Experiment gives unstrained Fe2PO5 (α, Pnma) a density of 4.039 g/cm³ (single crystal). Experiment gives unstrained Fe2PO5 (β, I41/amd) a = 5.336, c = 12.457 Å.
Q: What does DFT-PBEsol give for beta-Fe2PO5 (I41/amd) (+2% biaxial strain in the (001) plane)?
A: The lattice constant a is 5.441 Å, the lattice constant c is 12.15 Å, the density is 4.110 g/cm³, the mean distance to the nearest neighbour is 1.732 Å, the shortest distance from P to its first shell of neighbours is 1.547 Å and the longest distance from P to its first shell of neighbours is 1.547 Å.

When MoN (hexagonal) is measured, the density is 9.18 g/cm³ (theoretical (full) density).
Task: estimate the DFT-PBE result for delta2-MoN.
Answer: lattice constant a 2.858 Å, lattice constant c 5.678 Å, density 9.094 g/cm³ and mean distance to the nearest neighbour 2.176 Å

Q: What does DFT-PBEsol give for WMo (Pmm2)?
A: The lattice constant a is 4.444 Å, the lattice constant b is 4.446 Å, the lattice constant c is 6.280 Å, the density is 14.98 g/cm³, the mean distance to the nearest neighbour is 2.719 Å and the shortest distance from W to its first shell of neighbours is 2.718 Å.

Q: What does DFT-PBE give for V2Nb2CN3 (Cm) (uniaxial [001] strain of -2%)?
A: The lattice constant a is 10.15 Å, the lattice constant b is 3.076 Å, the lattice constant c is 5.185 Å, the density is 7.114 g/cm³, the mean distance to the nearest neighbour is 2.050 Å and the shortest distance from Nb to its first shell of neighbours is 2.054 Å.

Q: What does DFT-PBEsol give for Sc2PBr (P4/mmm)?
A: The lattice constant a is 4.698 Å, the lattice constant c is 3.268 Å, the density is 4.623 g/cm³ and the mean distance to the nearest neighbour is 2.861 Å.

Task: estimate the PBE+U result for MnBaP2O7 (P-1).
Answer: lattice constant a 5.520 Å, lattice constant b 7.422 Å and lattice constant c 7.678 Å

Measurements on HfO2 (Fm-3m) find a = 5.12 Å (fluorite) and a density of 10.3 g/cm³ (fluorite, high-temperature phase).
Task: estimate the DFT-PBE result for cubic HfO2 (Fm-3m).
Answer: lattice constant a 5.072 Å, density 10.71 g/cm³, mean distance to the nearest neighbour 2.196 Å and shortest distance from Hf to another atom 2.196 Å

Task: estimate the PBE+U result for Mn2YK3O6 (Pnnm).
Answer: lattice constant a 7.145 Å, lattice constant b 10.91 Å and lattice constant c 6.006 Å

Task: estimate the DFT-PBEsol result for TaAgP2 (R-3m).
Answer: lattice constant a 3.138 Å, lattice constant c 23.24 Å, density 8.816 g/cm³, mean distance to the nearest neighbour 2.585 Å, shortest distance from P to its first shell of neighbours 2.515 Å and longest distance from P to its first shell of neighbours 3.138 Å

Task: estimate the DFT-PBEsol result for WZr4C5 (R-3m).
Answer: lattice constant a 3.249 Å, lattice constant c 39.85 Å, density 8.324 g/cm³, mean distance to the nearest neighbour 2.283 Å, shortest distance from W to its first shell of neighbours 2.213 Å and longest distance from W to its first shell of neighbours 2.213 Å

Q: What does DFT (LDA) give for SnGeSiN4 (P21/m) (-3% biaxial strain in the (001) plane)?
A: The lattice constant a is 7.846 Å, the lattice constant b is 3.008 Å, the lattice constant c is 8.312 Å, the density is 5.292 g/cm³, the mean distance to the nearest neighbour is 1.784 Å and the shortest distance from Sn to its first shell of neighbours is 1.968 Å.

Q: What does PBE+U give for Co2ScBaO5 (P4/nmm)?
A: The lattice constant a is 5.449 Å and the lattice constant c is 7.397 Å.

Q: What does DFT-PBE give for ordered In1.5Ga0.5O3 (R3)?
A: The lattice constant a is 5.450 Å, the lattice constant c is 14.43 Å, the density is 6.847 g/cm³ and the mean distance to the nearest neighbour is 2.074 Å.

In experiments on unstrained Ni2LaP2 (I4/mmm), a = 4.01, c = 9.604 Å (295 K, X-ray diffraction).
Task: estimate the DFT-PBE result for Ni2LaP2 (I4/mmm) (uniaxial [110] strain of +2%).
Answer: lattice constant a 4.040 Å, lattice constant c 9.575 Å, density 6.766 g/cm³, mean distance to the nearest neighbour 2.473 Å, shortest distance from La to its first shell of neighbours 3.087 Å and longest distance from La to its first shell of neighbours 3.152 Å

Task: estimate the DFT-PBE result for Nb3ZrN4 (R-3m) (at 2 GPa).
Answer: lattice constant a 3.154 Å, lattice constant c 30.70 Å, density 8.022 g/cm³, mean distance to the nearest neighbour 2.216 Å, shortest distance from Nb to its first shell of neighbours 2.201 Å and longest distance from Nb to its first shell of neighbours 2.222 Å

Q: What does DFT-PBEsol give for Zr2LaKSe6 (P4/mmm) (at 3 GPa)?
A: The lattice constant a is 5.088 Å, the lattice constant c is 10.20 Å, the density is 5.247 g/cm³, the mean distance to the nearest neighbour is 2.742 Å, the shortest distance from K to its first shell of neighbours is 3.598 Å and the longest distance from K to its first shell of neighbours is 3.877 Å.

In the lab, FeMnGe (P63/mmc) shows a = 4.104, c = 5.224 Å (Ni2In type).
Q: What does DFT-PBEsol give for FeMnGe (P63/mmc)?
A: The lattice constant a is 4.043 Å, the lattice constant c is 4.952 Å, the density is 8.691 g/cm³, the mean distance to the nearest neighbour is 2.381 Å, the shortest distance from Fe to its first shell of neighbours is 2.334 Å and the longest distance from Fe to its first shell of neighbours is 2.642 Å.

Task: estimate the PBE+D3(BJ) result for ordered W0.5Mo0.5SSe (P3m1).
Answer: lattice constant a 3.212 Å, lattice constant c 12.40 Å, density 7.522 g/cm³ and mean distance to the nearest neighbour 2.448 Å

Task: estimate the DFT-PBEsol result for W3TaSi3Ge (Pmm2).
Answer: lattice constant a 2.734 Å, lattice constant b 4.842 Å, lattice constant c 9.050 Å, density 12.33 g/cm³, mean distance to the nearest neighbour 2.609 Å and shortest distance from Ta to its first shell of neighbours 2.671 Å

Q: What does DFT-PBE give for WNb2C3 (P-3m1) (at 2.5 GPa)?
A: The lattice constant a is 3.137 Å, the lattice constant c is 7.676 Å, the density is 10.30 g/cm³, the mean distance to the nearest neighbour is 2.207 Å, the shortest distance from Nb to its first shell of neighbours is 2.224 Å and the longest distance from Nb to its first shell of neighbours is 2.239 Å.

Task: estimate the DFT-PBE result for HgCuAgI4 (P222).
Answer: lattice constant a 6.303 Å, lattice constant b 6.428 Å, lattice constant c 6.556 Å, density 5.499 g/cm³ and mean distance to the nearest neighbour 2.715 Å

Q: What does DFT-PBE give for In5PAs2Sb2 (R3m) (+1.5% biaxial strain in the (0001) plane)?
A: The lattice constant a is 4.537 Å, the lattice constant c is 54.42 Å, the density is 5.127 g/cm³, the mean distance to the nearest neighbour is 2.699 Å, the shortest distance from As to its first shell of neighbours is 2.672 Å and the longest distance from As to its first shell of neighbours is 2.745 Å.

As measured, Nb2SrBa3O9 (P63/mmc) has a = 6.064, c = 15.38 Å (diffraction).
Task: estimate the DFT-PBE result for Nb2SrBa3O9 (P63/mmc).
Answer: lattice constant a 6.068 Å, lattice constant c 16.01 Å, density 5.396 g/cm³, mean distance to the nearest neighbour 2.172 Å, shortest distance from Ba to its first shell of neighbours 2.755 Å and longest distance from Ba to its first shell of neighbours 3.060 Å

Q: What does DFT-PBE give for InGaAsSb (P3m1) (-2.4% biaxial strain in the (0001) plane)?
A: The lattice constant a is 4.266 Å, the lattice constant c is 7.350 Å, the density is 5.465 g/cm³, the mean distance to the nearest neighbour is 2.628 Å, the shortest distance from As to its first shell of neighbours is 2.573 Å and the longest distance from As to its first shell of neighbours is 2.671 Å.

Experiment gives unstrained MgO (periclase, Fm-3m) a density of 3.58 g/cm³ (298 K).
Q: What does DFT-PBE give for h-MgO (P63/mmc) (-0.8% biaxial strain in the (11-20) plane)?
A: The lattice constant a is 3.504 Å, the lattice constant c is 4.197 Å, the density is 2.975 g/cm³, the mean distance to the nearest neighbour is 2.030 Å, the shortest distance from Mg to its first shell of neighbours is 2.030 Å and the longest distance from Mg to its first shell of neighbours is 2.098 Å.

Q: What does DFT-PBE give for GaNdGe (P-6m2) (remark: not the ground state)?
A: The lattice constant a is 4.260 Å, the lattice constant c is 4.356 Å, the density is 6.950 g/cm³ and the mean distance to the nearest neighbour is 2.735 Å.

Task: estimate the DFT-PBE result for ordered Cd0.2Zn0.8S0.8Te0.2 (R3m) (+1% isotropic strain within the (0001) plane).
Answer: lattice constant a 4.059 Å, lattice constant c 49.26 Å, density 4.463 g/cm³, mean distance to the nearest neighbour 2.413 Å, shortest distance from Zn to its first shell of neighbours 2.346 Å and longest distance from Zn to its first shell of neighbours 2.661 Å

Q: What does DFT-PBE give for BiAlCo2 (P21)?
A: The lattice constant a is 4.902 Å, the lattice constant b is 4.964 Å, the lattice constant c is 4.987 Å, the density is 9.684 g/cm³, the mean distance to the nearest neighbour is 2.483 Å and the β of the conventional cell is 90.85 °.

Q: What does DFT (r2SCAN) give for AgAu3Pd2 (C2/m) (+0.5% isotropic strain within the (001) plane)?
A: The lattice constant a is 4.996 Å, the lattice constant b is 8.679 Å, the lattice constant c is 4.898 Å, the density is 15.13 g/cm³, the mean distance to the nearest neighbour is 2.841 Å and the shortest distance from Au to its first shell of neighbours is 2.837 Å.

Q: What does DFT-PBEsol give for Tl4Ag (Im-3m) (at 2 GPa)?
A: The lattice constant a is 6.560 Å, the density is 10.89 g/cm³, the mean distance to the nearest neighbour is 2.840 Å and the mean distance from the Ag site to its 8 nearest neighbours is 2.840 Å.

Q: What does PBE+D3(BJ) give for LaYTe6 (Amm2) (+2.4% biaxial strain in the (001) plane)?
A: The lattice constant a is 4.423 Å, the lattice constant b is 4.421 Å, the lattice constant c is 25.23 Å, the density is 6.687 g/cm³, the mean distance to the nearest neighbour is 3.168 Å and the shortest distance from La to its first shell of neighbours is 3.268 Å.

Q: What does DFT-PBEsol give for InAg5AsO6 (P312) (+1% isotropic strain within the (0001) plane)?
A: The lattice constant a is 5.621 Å, the lattice constant c is 6.335 Å, the density is 7.904 g/cm³, the mean distance to the nearest neighbour is 2.057 Å, the shortest distance from In to its first shell of neighbours is 2.195 Å and the longest distance from In to its first shell of neighbours is 2.195 Å.